Ta3NbCo8 (R3m), +3% biaxial strain in the (0001) plane by r²SCAN+rVV10 => density of states N(E) averaged over approximately EF ± 0.4 eV 1.062 states/eV per atom, DOS spin polarization near EF -1.90 %, max. atomic spin moment ms 1.574 μ_B
In2SeS (P-6m2), -0.8% biaxial strain in the (0001) plane by HSE06@PBE => calculated direct gap Eg,dir 1.350 eV
Sr3SiSe (P3m1) by GW (G0W0@LDA) => calculated direct gap Eg,dir 1.205 eV
Pb2TiHfO6 (P4mm) by vdW-DF-C09 => V/N 13.2 Å³ per atom
2H-SiC (P63mc) by HSE06@PBE => calculated band-gap energy 3.20 eV [measured: band gap = 3.3 eV (2H, 298 K, indirect, approximate)]
K4CrPtF12 (R-3m) by PBE => V/N 16.9 Å³ per atom
CoNi3B2 (Fmm2), -2% uniaxial strain along [001] by PBEsol => magnetic moment 0.12 μ_B/atom
K2TlIn (F-43m), -2.4% uniaxial strain along [110] by PBE => density of states N(E) averaged over approximately EF ± 0.2 eV 0.252 states/eV per atom, mean Fermi speed 5.336 10⁵ m/s, strain energy Es 1.090 meV atom⁻¹, axial stress under uniaxial loading (tensile positive) -0.401 GPa
rock salt RbI (Fm-3m) by RPBE => V/N 58.2 Å³ per atom [measured: volume = 49.47 Å³/atom (diffraction)]
ScInN2 (P-3m1), +2.4% uniaxial strain along [0001] by PBE => average lateral strain -0.420 %
MnI2, sheet, +2% uniaxial strain along a shortest lattice vector by PBEsol => magnetic moment 0.00 μ_B/atom
Zr2SbN2 (I4/mmm), at 2 GPa by r2SCAN => unit cell dimension a 3.719 angstrom, unit-cell parameter c 12.66 angstrom, calculated density 6.303 g/cm³, nearest-neighbor distance averaged over all atoms 2.368 angstrom, mean bond length between the Sb site and its 22 nearest neighbours 3.629 angstrom